Calculations on HoAu3 (Pmmn) with DFT (r2SCAN) yield a V/N of 20 Å3/atom. Measurements on HoAu3 (Pmmn) find a volume of 19.13 Å³/atom (diffraction).